Simulation summary

Compound	Space group	Case	Method	Remark	Result	experiment
Fe3Al	Fm-3m	-	DFT (PBE)	-	density of states N(E) averaged over approximately E_F ± 0.2 eV 0.902 states/eV per atom; Fermi velocity averaged over the Fermi surface 2.546 10⁵ m/s; spin polarization ratio near the Fermi energy -48.11 %; C12 159.8 GPa; C44 142.3 GPa; max. atomic spin moment m_s 2.393 μ_B	C12 = 130.61 GPa (DO3), C44 = 138 GPa (sound velocities), ordered moment = 2.14 μB (D03, for Fe, the other Fe site, not Fe1)
A15 V₃Sb	Pm3̄n	-	rVV10	-	density of states N(E) averaged over approximately E_F ± 0.2 eV 0.684 states/eV per atom	-
ZrTiN2	P4/mmm	-	DFT-LDA	-	density of states N(E) averaged over approximately E_F ± 0.2 eV 0.392 states/eV per atom; Fermi velocity averaged over the Fermi surface 7.706 10⁵ m/s; E − E(C2/m) 23.17 meV atom⁻¹	-
GdGa	Cmcm	+1% biaxial strain parallel to (001)	DFT (PBEsol)	-	density of states N(E) averaged over approximately E_F ± 0.2 eV 0.828 states/eV per atom; Fermi velocity averaged over the Fermi surface 2.889 10⁵ m/s; spin polarization ratio near the Fermi energy -3.34 %; max. atomic spin moment m_s 6.919 μ_B; strain energy 1.412 meV atom⁻¹; mean biaxial stress (tension positive) 1.067 GPa	unstrained GdGa (Cmcm): ordered moment = 6.7 μB (for Gd, 3.6 K, neutron powder diffraction)
beta1-V₂H	-	-	DFT (PBE)	-	density of states N(E) averaged over approximately E_F ± 0.2 eV 0.732 states/eV per atom; Fermi velocity averaged over the Fermi surface 3.349 10⁵ m/s	-
Mo₃Ag	P2/m	+1.5% uniaxial deformation along [100]	DFT (PBE)	-	density of states N(E) averaged over approximately E_F ± 0.2 eV 0.723 states/eV per atom	-
ZrTa₂Si₆	C222	-	DFT (PBE)	-	density of states N(E) averaged over approximately E_F ± 0.2 eV 0.215 states/eV per atom	-
SnNbS4	P3m1	-	r2SCAN meta-GGA	-	density of states N(E) averaged over approximately E_F ± 0.2 eV 0.373 states/eV per atom	-
Fe₂PtNi	P2/m	-	DFT (PBEsol)	-	density of states N(E) averaged over approximately E_F ± 0.2 eV 0.858 states/eV per atom; Fermi velocity averaged over the Fermi surface 3.182 10⁵ m/s; spin polarization ratio near the Fermi energy -46.69 %; max. atomic spin moment m_s 2.754 μ_B	-
NiAs-type FeTe	-	-	WC	-	density of states N(E) averaged over approximately E_F ± 0.2 eV 0.981 states/eV per atom; Fermi velocity averaged over the Fermi surface 2.938 10⁵ m/s; spin polarization ratio near the Fermi energy -29.74 %; max. atomic spin moment m_s 1.698 μ_B	FeTe (P4/nmm): ordered moment = 2 μB (for Fe, approximate value, slight excess Fe, neutron diffraction)
InGaO₃	Pm3̄m	-	DFT (PBEsol)	doubtful	density of states N(E) averaged over approximately E_F ± 0.2 eV 0.360 states/eV per atom	-
GeSi₃C₃Sn	P3m1	-	WC	-	density of states N(E) averaged over approximately E_F ± 0.2 eV 0.164 states/eV per atom	-
RuCoTiSi6	Imm2	-	DFT (PBE)	doubtful	density of states N(E) averaged over approximately E_F ± 0.2 eV 0.255 states/eV per atom	-
Ba2HfRuO6	P4/mmm	+0.8% biaxial strain in the (001) plane	DFT-LDA	not the ground state	density of states N(E) averaged over approximately E_F ± 0.2 eV 0.498 states/eV per atom; max. atomic spin moment m_s 0.001 μ_B	-
PbRu₂SnO₆	P4/mmm	at a pressure of 8 GPa	DFT-LDA	-	density of states N(E) averaged over approximately E_F ± 0.2 eV 0.913 states/eV per atom	-
RbKRhF₆	F4̄3m	under uniaxial strain of +1.5% in the [001] direction, other dimensions fixed	DFT (PBEsol)	-	density of states N(E) averaged over approximately E_F ± 0.2 eV 0.804 states/eV per atom; spin polarization ratio near the Fermi energy -99.41 %; max. atomic spin moment m_s 0.685 μ_B	-
Sc2PCl3	P4/mmm	+1.5% uniaxial strain along [110]	DFT (PBEsol)	-	density of states N(E) averaged over approximately E_F ± 0.2 eV 0.318 states/eV per atom; strain energy 1.458 meV atom⁻¹; uniaxial stress (+ tensile, − compressive) 1.512 GPa	-
2H-BaCoO3	P63/mmc	-	PBE+rVV10L	-	density of states N(E) averaged over approximately E_F ± 0.2 eV 0.477 states/eV per atom; spin polarization ratio near the Fermi energy -95.36 %; max. atomic spin moment m_s 0.772 μ_B	ordered moment = 0.53 μB (hexagonal, chains of face-sharing CoO6 octahedra, for Co, neutron powder diffraction)
Sr₂InVO₆	P4/mmm	-	AM05	-	density of states N(E) averaged over approximately E_F ± 0.2 eV 0.081 states/eV per atom	-
PbH₄	Cmcm	in the unit cell of SnH₄	DFT (PBEsol)	-	density of states N(E) averaged over approximately E_F ± 0.2 eV 0.151 states/eV per atom	-
Cs₂AuMnCl₆	P3̄m1	at a pressure of 8 GPa	LAK	-	density of states N(E) averaged over approximately E_F ± 0.2 eV 0.276 states/eV per atom; spin polarization ratio near the Fermi energy 96.90 %; max. atomic spin moment m_s 4.221 μ_B	-
ZrMoS₅	I4mm	at a pressure of 6 GPa	r2SCAN meta-GGA	-	density of states N(E) averaged over approximately E_F ± 0.2 eV 0.408 states/eV per atom	-
CdZn₉	Amm2	at a pressure of 10 GPa	SCAN	-	density of states N(E) averaged over approximately E_F ± 0.2 eV 0.191 states/eV per atom	-
Pt₂In₃	P3̄m1	-	PW91	-	density of states N(E) averaged over approximately E_F ± 0.2 eV 0.257 states/eV per atom	-
Fe₄S₃Te	P4mm	-	PBE+D3(BJ)	-	density of states N(E) averaged over approximately E_F ± 0.2 eV 0.630 states/eV per atom; spin polarization ratio near the Fermi energy -7.02 %; max. atomic spin moment m_s 0.165 μ_B	-
PtMoSe₃Te	P3m1	-	LDA (VWN)	-	density of states N(E) averaged over approximately E_F ± 0.2 eV 0.578 states/eV per atom	-
L1₁-ordered PtCu	-	+2% uniaxial deformation along [0001]	DFT (PBEsol)	-	density of states N(E) averaged over approximately E_F ± 0.2 eV 0.410 states/eV per atom; Fermi velocity averaged over the Fermi surface 7.732 10⁵ m/s; strain energy 4.866 meV atom⁻¹; uniaxial stress (+ tensile, − compressive) 5.887 GPa	-
Li₂AuSb	F4̄3m	-	DFT (PBE)	-	density of states N(E) averaged over approximately E_F ± 0.2 eV 0.079 states/eV per atom	-
Fe	Fm3̄m	-	DFT (PBEsol)	doubtful	density of states N(E) averaged over approximately E_F ± 0.2 eV 1.631 states/eV per atom; Fermi velocity averaged over the Fermi surface 3.748 10⁵ m/s; VRH shear modulus G 189.5 GPa; Young's modulus (Voigt–Reuss–Hill average) 474.8 GPa; C11 472.0 GPa; C12 243.7 GPa	Fe (bcc, Im-3m): shear modulus = 81.6 GPa, Young's modulus = 200 GPa (average)
Ba₂PbTiO₆	P4/mmm	-	DFT (PBE)	doubtful	density of states N(E) averaged over approximately E_F ± 0.2 eV 0.039 states/eV per atom	-
Sr2NbTiO6	P4/mmm	-1% biaxial strain in the (001) plane	PW91	-	density of states N(E) averaged over approximately E_F ± 0.2 eV 0.207 states/eV per atom	-
TiVP₂	Imm2	+2.4% biaxial strain parallel to (010)	DFT (PBE)	-	density of states N(E) averaged over approximately E_F ± 0.2 eV 0.863 states/eV per atom; Fermi velocity averaged over the Fermi surface 1.846 10⁵ m/s; spin polarization ratio near the Fermi energy -20.87 %; max. atomic spin moment m_s 0.233 μ_B; strain energy 10.05 meV atom⁻¹; mean biaxial stress (tension positive) 5.001 GPa	-